Simulation summary

| crystal | space group | system | functional | remark | result | experiment |
|---|---|---|---|---|---|---|
| AlPO4 | I-4, no. 82 | neutral P vacancy (V_P), under -1.5% of biaxial strain in the (001) plane, 48-atom cell, from the pure elements | PBEsol | - | defect formation energy 17.00 eV | - |
| GeBrI | P3m1, no. 156 | neutral I vacancy (V_I), 27-atom cell | rev-vdW-DF2 | doubtful: the moment doesn't fit the electron count, so bands are partly filled on this k-mesh | net spin magnetization integrated over the cell 0.745 μB; maximum site-projected spin moment 0.073 μB | - |
| TaReS4 | Pm, no. 6 | - | PBE+D3(BJ) | - | frequency of the lowest Γ-point optical mode (negative values denote imaginary frequencies) 131.5 cm-1 | - |
| ordered ZnS0.5Se0.5 (11-20) | R3m, no. 160 | 7.8 Å film | HSE06@PBE | - | IP 6.60 eV | - |
| anatase-type ZrO2 | I41/amd | (110) surface, 4.2 Å film | HSE06@PBE | - | calculated direct band gap 4.725 eV | bulk ZrO2 (monoclinic, P21/c): smallest direct gap = 5.3 eV (electron energy loss spectroscopy) |
| ordered HgS0.5Se0.5 | P-4m2, no. 115 | neutral Hg vacancy (V_Hg), 32-atom cell, from the pure elements | SevenNet-0 (machine-learned potential) | - | defect formation energy 1.25 eV | - |
| Hf6CN3 | Pm | - | PBE | - | DOS within ~0.4 eV of EF 0.435 states/eV per atom | - |
| InGaAlSb3 | P1, no. 1 | - | PBEsol | - | cell parameter a 4.419 Å; lattice parameter b 7.261 Å; cell length c 11.70 Å | - |
| W2MoSi6 (100) | C2/m, no. 12 | 7.9 Å film | PBE | - | surface energy σ 2.37 J/m2 | - |
| CdAs (010) | Pbca, no. 61 | 11.7 Å film | HSE06@PBE | - | calculated direct band gap 1.072 eV | - |
| PdAu4 | C2/m, no. 12 | - | PBEsol | - | heat of formation -0.06 eV/atom | - |
| TeS3 | Im-3m, no. 229 | - | optB88-vdW | - | bulk modulus B 74 GPa | - |